Calculated properties

Crystal & Symmetry & Case & experiment & Functional & Remark & Maximum zone-center phonon frequency (no LO-TO splitting) [cm⁻¹] \\
\hline
trigonal AuCl3K2 & P-3m1 & - & - & SevenNet-l3i5 (machine-learned potential) & without LO-TO splitting & 191 \\
CsCl-type nickel monoaluminide & - & - & - & LDA & without LO-TO splitting & 309 \\
beta-AgLi & Pm-3m & - & - & r2SCAN & without LO-TO splitting & 326 \\
3R-MoSSe & - & - & MoSSe (Janus 2H-type monolayer, P3m1): highest zone-centre phonon = 441 cm⁻¹ (monolayer, 298 K, Raman) & PBE+D3(BJ) & without LO-TO splitting & 434 \\
orthorhombic C4TaV3 & Cmmm & - & - & PET-OMAD-S (machine-learned potential) & without LO-TO splitting & 770 \\
orthorhombic Al9Ta2Ti & Fmmm & - & - & PET-OMat-S (machine-learned potential) & without LO-TO splitting & 372 \\
PbPdS2 & Imma & - & - & PET-MAD-S 1.6 (machine-learned potential) & without LO-TO splitting & 351 \\
tetragonal Ca2MgNiO6 & P4/mmm & - & - & PET-OMat-S (machine-learned potential) & without LO-TO splitting & 715 \\
orthorhombic CoNiPt2 & Pmmm & - & - & MACE-MPA-0 (machine-learned potential) & without LO-TO splitting & 206 \\
Mo3Si & Fm-3m & - & - & r2SCAN & without LO-TO splitting & 300 \\
hexagonal CaLiPb & P-6m2 & - & - & r2SCAN & without LO-TO splitting & 337 \\
trigonal AgAu2In3 & P3m1 & - & - & PET-OMat-S (machine-learned potential) & doubtful: it relaxed to a cell whose proportions differ from the given one's by over 8%; without LO-TO splitting & 143 \\
trigonal AlGaSb2 & P3m1 & -0.5% biaxial strain in the (10-10) plane & - & PET-OMAD-S (machine-learned potential) & without LO-TO splitting & 328 \\
wurtzite GaN & P63mc & -1.5% biaxial strain in the (11-20) plane & unstrained GaN (P63mc): highest zone-centre phonon = 692 cm⁻¹ (300 K, inelastic x-ray scattering) & PBE & without LO-TO splitting & 680 \\
tetragonal LaNaO6Sn2 & P4/mmm & - & - & PBEsol & without LO-TO splitting & 760 \\
monoclinic CoIrSi2 & P2_1 & - & - & PET-OMat-S (machine-learned potential) & without LO-TO splitting & 412 \\